Computed values

CeCuSi (space group P63/mmc) | HSE06 | V/N: 21.0 Å3/atom; vs observed: volume 20.44 Å³/atom (diffraction)
ZnCu2SnTe3Se (space group Cm) | SevenNet-0 (machine-learned potential) | V/N: 28.1 Å3/atom
Ga2AlNP2 (space group I-4m2), -1.2% (001) biaxial strain | r2SCAN | V/N: 16.8 Å3/atom
B1 magnesium selenide | PBEsol | V/N: 20.2 Å3/atom